compound; space group; system; theory; result; experimental value
orthorhombic CdIBr; Pmc21, #26; -; HSE06 with spin-orbit coupling; "Rashba parameter at the valence band maximum (HSE06) 0.46 eV Å; overall proportion of CBM spin polarization along one axis from HSE06 75 %; difference between the minimum direct gap and the fundamental gap (HSE06+SOC) 0.01 eV; HSE06-calculated overall uniaxial share of spin polarisation at the valence band edge 66 %; valley splitting at the valence band maximum (HSE06) 0.000 meV"; -
orthorhombic V-Ga-Al compound V3Ga2Al7; Fmmm, #69; -; r2SCAN; magnetic moment 0.0 Bohr magnetons per atom; -
LuSF; R-3m; -; r2SCAN; magnetic moment 0.0 Bohr magnetons per atom; -
NaNiSe; P4/nmm; -; r2SCAN; "largest atomic magnetic moment 0.90 μ_B; volume magnetization μ0M 0.22 T; magnitude of the spin polarisation of the Fermi-level density of states 100 %; magnetic energy difference ΔE = E_other − EFM (lowest-energy other order) 6.1 meV per magnetic atom"; -
trigonal RbCu3S2 (rubidium copper sulfide); P-3m1, #164; -; r2SCAN+rVV10; E_f -0.6 eV per atom; -
TlSe-type InGaTe2; I4/mcm; compare: elements; PBEsol; "PBEsol equilibrium volume 28.46 Å³ per atom; energy of formation ΔEf (GGA-PBEsol) -0.265 eV per atom"; -
HgBi2P2; C2/m; -; r2SCAN with spin-orbit coupling; signed inversion gap at the r2SCAN level (positive if normal, negative if inverted) -0.21 eV; -
orthorhombic calcium metatantalate; Pmc21, #26; -; PBEsol; volume per atom 13 Å³ per atom; CaTa2O6 (Pnma): volume = 12.41 Å³/atom (diffraction)
cubic Ca-Mg compound CaMg; Pm-3m, #221; wavelength: 633, thickness: 10; r2SCAN, from the optical spectrum; free-carrier plasma energy 6.01 eV; -
trigonal NaAcPo2; P-3m1, #164; -; HSE06; calculated energy band gap 2.0 eV; -
NaNbBr8; P-1; no spin; optB86b-vdW; calculated energy band gap 1.0 eV; -
rhombohedral lanthanum gallate; -; -; r2SCAN; static dielectric constant ε0 31; LaGaO3 (perovskite, Pnma): static permittivity = 25 (298 K)
tetragonal NbSiAs; P4/nmm, #129; pair: As Si; a learned potential; "lowest two-atom swap energy from a machine-learned potential 1.03 eV; ΔE of the lowest-energy competing ordering in a small cell (machine-learning potential) 190 meV atom⁻¹"; -
hexagonal Y-Ir compound YIr2; P63/mmc, #194; wavelength: 633, thickness: 10; r2SCAN, for the best-conducting or the mean polarisation; lowest plasmon energy for the electric field along the most conductive direction or averaged over directions 10.26 eV; -
orthorhombic Nb-Cd compound Nb2Cd; Fmmm, #69; -; anisotropic Eliashberg theory in PBEsol; anisotropic Eliashberg Tc 4.5 K; -
tetragonal Lu-Y-Pd-Cu compound Lu7Y2Pd6Cu; P4mm, #99; -; r2SCAN; "lowest optic-mode frequency ω_opt,min 20 1/cm; frequency of the highest optical mode at q = 0 neglecting LO–TO splitting 141 1/cm; frequency ω for in-phase motion of yttrium and its periodic copies 86 1/cm"; -